DFT results

- Sr2Ca2Au [C2/m]: PBEsol density of states within about 0.4 eV of the Fermi level 1.078 states/eV per atom
- Fe3Ge [Fm-3m], Sb substituting for Fe (next to 8 Fe), 1 in 24: r2SCAN-L density of states within about 0.4 eV of the Fermi level 0.896 states/eV per atom, spin polarisation near the Fermi level -40.21 %, net spin moment of the cell 48.17 μB, largest spin moment on one atom 2.638 μB
- Ni<sub>2</sub>PtF<sub>8</sub>(0 0 1) slab [C2/m], film thickness 8.3 Å: HISS (remark: not the ground state) largest spin moment on one atom 1.804 μB
- Hf<sub>2</sub>Zr<sub>2</sub>S<sub>3</sub>Se<sub>5</sub> [P1], As-on-Se substitution (AsSe) (site 4 of 5), 1 out of 10: rVV10 (remark: doubtful) net spin moment of the cell 0.162 μB, largest spin moment on one atom 0.037 μB
- Ga<sub>3</sub>AlPSb<sub>3</sub>, thin (11-20)-oriented layer, approximately 8 Å thick, indexed in the ordered unit cell, with Bi on the outermost Sb sites: r2SCAN electron affinity 3.7 eV
- Te<sub>2</sub>SeO<sub>7</sub>, Bi-on-Te substitution (BiTe) in a sheet, 1 out of 8: HISS ionization potential 9.4 eV
- GdAl<sub>2</sub>Si<sub>2</sub> [P-3m1]: PBEsol+U density of states within about 0.4 eV of the Fermi level 0.314 states/eV per atom, spin polarisation near the Fermi level 7.60 %, largest spin moment on one atom 6.927 μB
- Pb<sub>2</sub>SiGeO<sub>6</sub> [Fm-3m]: PBEsol mean electron effective mass 0.23 electron masses
- LaPt<sub>2</sub>Zn<sub>3</sub> [P6/mmm]: HSE06 density of states within about 0.4 eV of the Fermi level 0.366 states/eV per atom
- Sc<sub>3</sub>GaN<sub>4</sub>(0 1 0) slab [C2/m], film thickness 7.8 Å: r2SCAN surface energy 2.8 J/m²
- Mg3Au4Zn [P4/mmm], (110) surface, 9.2 Å film: rev-vdW-DF2 (remark: doubtful: it includes the strain energy of another functional's geometry) surface energy 1.0 J/m²
- NbV<sub>5</sub>Fe<sub>2</sub> [I4/mmm]: MACE-MPA-0 (machine-learned potential) shear modulus (Hill average) 67.98 GPa, Young's modulus (Hill average) 184.4 GPa, highest zone-centre vibration of the computed cell 293.0 cm⁻¹, energy of mixing from Nb3Fe and V3Fe in the P4/mmm structure 60.05 meV/atom, Poisson's ratio (Hill average) 0.356, longitudinal speed of sound in a polycrystal 6.565 km/s
- PdGaO2 [P63/mmc], neutral Ga vacancy, 32-atom cell, from the pure elements: PBEsol formation energy 6.3 eV
- Ta5Nb [R-3m]: r2SCAN formation energy 0.1 eV per atom
- NbNiAs, thin (100)-oriented layer, thickness ≈ 9 Å: PBEsol lattice constant a 3.694 Å, lattice constant b 7.211 Å, mean distance to the nearest neighbour 2.415 Å, height between the outermost atoms 9.073 Å
- CaF2-type PtAl<sub>2</sub>, Ti-on-Pt substitution (TiPt), 1 out of 8: LDA (remark: doubtful: it includes the strain energy of another functional's geometry) substitution energy 4.7 eV
- YPd<sub>2</sub>ZnGa<sub>2</sub>(11-20) slab [P-3m1], film thickness 8.5 Å: HSE06 (remark: doubtful: it includes the strain energy of another functional's geometry) surface energy 1.3 J/m²
- IrSF [P3m1], nanosheet, 1 layer thick: HISS calculated band gap 3.7 eV
- Ti<sub>3</sub>Ga(1 0 0) slab [Pmmn], film thickness 4.6 Å: r2SCAN calculated band gap 0.0 eV
- CuGaSTe(0 1 0) slab [Cc], film thickness 4.0 Å: PBEsol electron affinity 3.7 eV
- W<sub>3</sub>MoC<sub>4</sub>(1 0 0) slab [Imm2], film thickness 5.8 Å: r2SCAN density of states within about 0.2 eV of the Fermi level 0.526 states/eV per atom
- ZnCd3Hg2S6 [P1]: PET-OMat-S (machine-learned potential) transverse speed of sound in a polycrystal 1.849 km/s, elastic Debye temperature 210.6 K
- GaTaO<sub>4</sub> [I4<sub>1</sub>md]: PBEsol (remark: without LO-TO splitting) highest zone-center phonon frequency 850 cm⁻¹
- PdPS [P213], (001) surface, 11.6 Å film: r2SCAN (remark: doubtful: it includes the strain energy of another functional's geometry) surface energy 0.4 J/m²
- Sc3Se [Cmcm], (001) surface, 12.7 Å film: PBEsol density of states within about 0.2 eV of the Fermi level 1.177 states/eV per atom
- Zn<sub>2</sub>Cd<sub>2</sub>S<sub>3</sub>Se [Pmm2]: PBEsol bulk modulus 66 GPa
- t-LaNbO<sub>4</sub>, Al-on-Nb substitution (AlNb), 1 out of 8: r2SCAN calculated widest gap near the Fermi level 3.971 eV, calculated gap between filled and empty levels 0.000 eV [observed: undoped LaNbO4 (monoclinic fergusonite, C2/c): band gap = 4.35 eV (powder, UV-vis diffuse reflectance)]
- delta′-Ti<sub>2</sub>N [I4<sub>1</sub>/amd], La-on-Ti substitution (LaTi), 1 out of 20: SCAN+rVV10 (remark: doubtful: it includes the strain energy of another functional's geometry) substitution energy 3.4 eV
- LaHCl<sub>2</sub> [R3m]: HSE06+D3(BJ) calculated widest gap near the Fermi level 5.647 eV, calculated gap between filled and empty levels 5.647 eV
- ZrSnSe<sub>4</sub> [P2/c], nanosheet, 2 ML: vdW-DF2 electron affinity 6.1 eV
- SnGe<sub>2</sub>(1 0 0) slab [I-4m2], 8.4 Å thick hydrogen-passivated film: LDA ionization potential 4.5 eV
- Fe2HfF8 [I-42m], (110) surface, 10.4 Å film: HISS ionization potential 8.3 eV